DFT results

- hexagonal AlInO$_3$ [P6$_3$/mmc], +1% biaxial strain in (0001), no Poisson relaxation: GW (G0W0@PBE) calculated min. direct gap 4.207 eV
- Zn4S3Se [P3m1], +1% uniaxial strain along [0001]: HSE06@PBE calculated min. direct gap 2.854 eV
- alpha-quartz-type gallium arsenate: PBE0@PBE calculated min. direct gap 5.769 eV
- Bi2Se3, sheet, +1% biaxial strain in its plane: GLLB-SC calculated min. direct gap 2.050 eV
- KBiTe2 [R-3m], +0.8% biaxial strain in the (0001) plane: HSE06@PBE calculated min. direct gap 1.736 eV
- In2TeSe [R3m], -4.5% biaxial strain in the (0001) plane, other dimensions held: PBE0@PBE calculated min. direct gap 1.801 eV
- trigonal ZnMg$_2$O$_3$ [P$\bar{3}$m1], +2.4% isotropic strain within the (0001) plane: HSE06@PBE calculated min. direct gap 5.157 eV
- WS2 [P63/mmc]: LDA calculated min. direct gap 1.810 eV; vs experiment: smallest direct gap = 1.97 eV (roughly, as the A exciton's energy, at an unstated temperature, by spectroscopic ellipsometry, on exfoliated multilayer flakes)